DFT results

crystal, space group, system, method, calculated energy gap [eV], measured
tetragonal AgZn2AlS4, I-42m, -, GW (G0W0 from HSE06), 3.59, -
rhombohedral Mg2Cd3STe4, R3m, "(11-20) slab, slab thickness = 4.5 Å", DFT (r2SCAN), 2.84, -
La2AlSi, Amm2, "(010) surface, 4.5 Å film", DFT-LDA, 0.00, -
orthorhombic Sr4MoWO8, Cmmm, -, DFT (r2SCAN), 0.00, -
orthorhombic V3W2Mo3, Immm, "(100) slab, slab thickness = 6.1 Å", vdW-DF3-opt2, 0.00, -
Ta4GeSi, -, "slab cut parallel to the (101) plane, approximately 8 Å thick, with Pd on the outermost Ge sites", hybrid DFT (HSE06), 0.00, -
orthorhombic IrGe, Pnma, "(110) slab, slab thickness = 9.0 Å", HSE03, 0.00, "bulk IrGe (Pnma): band gap 0 eV (a metal, no gap)"
trigonal uranium sesquinitride, P-3m1, "(0001) slab, slab thickness = 11.3 Å", HSEsol, 0.00, -
orthorhombic SrIn5, Cmmm, "(100) slab, slab thickness = 4.7 Å", DFT (PBEsol), 0.00, -
ZrB12, Fm-3m, "(001) surface, 7.4 Å film", sX-LDA, 0.00, "bulk ZrB12 (Fm-3m): band gap 0 eV (a metal, no gap)"
tetragonal CaMg2Cu4, I4/mmm, "(100) slab, slab thickness = 9.9 Å", DFT (PBEsol), 0.00, -
CaTiF6, Fm-3m, "(001) surface, 12.3 Å film", HISS, 7.86, -